r²SCAN gives CdSiN2 (space group I-42d) (at 20 GPa) (remark: without LO-TO splitting) a highest zone-center phonon of 1011 cm-1.
GGA-PBEsol gives AlPd₂Pt (space group P4/mmm) (on the lattice of PtPd2In) (remark: without LO-TO splitting) a highest zone-center phonon of 182 cm-1.
r²SCAN gives In₃Rh₂ (space group P3̄m1) a density of states within about 0.2 eV of the Fermi level of 0.616 states/eV per atom.
GGA-PBEsol gives NbO₄Rb₄ (space group C2/m) a density of states within about 0.2 eV of the Fermi level of 0.548 states/eV per atom.
r2SCAN+rVV10 predicts that Na₂NiO₄Zn (space group P2/m) has a density of states within about 0.2 eV of the Fermi level of 0.266 states/eV per atom.
BLYP gives Hf2Zr8CuAu (space group I4/mmm) (remark: doubtful: it includes the strain energy of another functional's geometry) a formation energy of -0.1 eV/atom.
HSE06 predicts that chalcopyrite silver indium sulfide has a formation energy of -0.6 eV/atom.
r²SCAN predicts that zirconium trialuminide (Al₃Zr) (space group P4/mmm) (on the lattice of Mg3Zr) has a resistivity times mean free path, ρλ (in the basal plane) of 12.51 10⁻¹⁶ Ω m² and a resistivity times mean free path, ρλ (along c) of 9.863 10⁻¹⁶ Ω m².
GFN1-xTB (tight binding) predicts that As₅Ga₆P (space group P4̄m2) has a volume of 24 Å³/atom.
LDA predicts that ordered Sn₀.₅Ge₂.₅N₄ (space group F4̄3m) (-1.6% biaxial strain in the (001) plane) has an energy relative to the unstrained cell of 6.181 meV/atom and a mean in-plane stress, positive in tension of -6.222 GPa.
r2SCAN+D3(BJ) gives MgZrO3 (space group R-3c) a lowest optical phonon at the zone centre (negative if imaginary) of -207.6 cm⁻¹, a mean electronic relative permittivity of 4.075, a long-wavelength refractive index (mean over directions) of 2.019 and a birefringence (extraordinary less ordinary index) of 0.026.
MACE-MPA-0 (machine-learned potential) predicts that Al₃Co₂Ni (space group P4/mmm) has a lowest optical phonon at the zone centre (negative if imaginary) of 142.1 cm⁻¹.
LDA gives AsLiRuTi (space group F4̄3m) an electron effective mass of 0.70 m_e.
GGA-PBEsol gives C₃HfTa₂ (space group P3̄m1) (remark: without LO-TO splitting) a highest zone-center phonon of 710 cm-1.
M06-SX gives ordered YSc₀.₅Ga₀.₅N₂ (space group Pmmm) a calculated band gap of 1.8 eV.
HSE06+D3(BJ) gives AuCl₆Zr (space group P1̄) (-3% biaxial strain in the (010) plane) a calculated band gap of 0.0 eV.
HSE06 predicts that TiCuGa2 (space group P4/mmm) (remark: without LO-TO splitting) has a highest zone-center phonon of 296 cm-1.
HSE06 predicts that CsSbF6 (space group Fm-3m) has a calculated smallest direct gap of 8.021 eV.
PET-OMAD-S (machine-learned potential) predicts that rock-salt yttrium nitride (-3% uniaxial strain along [001]) has a volume of 14 Å³/atom. Experimentally, unstrained YN (Fm-3m) has a volume of 14.50 Å³/atom (diffraction).
GGA-PBEsol gives Hg7Cu (space group Fmmm) (remark: without LO-TO splitting) a highest zone-center phonon of 140 cm-1.
GGA-PBEsol predicts that PbSiS4 (space group I-4) has a formation energy of -0.3 eV/atom.
GGA-PBEsol predicts that C₄Si₃Zr (space group P4̄m2) has an electron effective mass of 0.49 m_e.
GGA-PBEsol predicts that stannite-type CdCu₂SiTe₄ has a lowest optical phonon at the zone centre (negative if imaginary) of 41.60 cm⁻¹.
PET-MAD-S 1.6 (machine-learned potential) predicts that pyrite-type tin dioxide (space group Pa3̄) (+0.5% uniaxial strain along [111]) has a volume of 11 Å³/atom. Measurements on unstrained SnO2 (P42/mnm) find a volume of 11.91 Å³/atom (diffraction).